Crystal, Symmetry, System, Functional, Remark, Result, measured
Si3SbAs2, C2/m, -, r2SCAN+D4, -, volume 25.1 Å³/atom, -
CoNi2, P63/mmc, "(0001) surface, slab: large", the study of adsorption in BEEF-vdW (on RPBE's structures), -, spread of the adsorption energy of O over BEEF-vdW's ensemble 0.19 eV, -
MoTiB2, Amm2, -, DFT-r2SCAN, -, volume 10.2 Å³/atom, -
NiYGe (101), Pnma, -, DFT-r2SCAN, "on (101), nearest to Ni and Y", energy of CH4's fragments side by side in r2SCAN 0.17 eV, -
GaS, C2/m, (20-1) surface, DFT-r2SCAN, -, ionization potential 6.13 eV, GaS (P63/mmc): ionisation energy = 6.5 eV (ultraviolet photoemission in ultrahigh vacuum)
rhombohedral YOF, R-3m, -, DD-RSH-CAM with spin-orbit coupling, -, theoretical excess of the least direct gap over the band gap by DD-RSH-CAM 0.00 eV, -
Ga2GeO5, P-1, -, DFT-r2SCAN, -, volume 10.6 Å³/atom, -
In8Ga7MoF32, Pm, -, DFT-HSE06, -, theoretical band gap 3.19 eV, -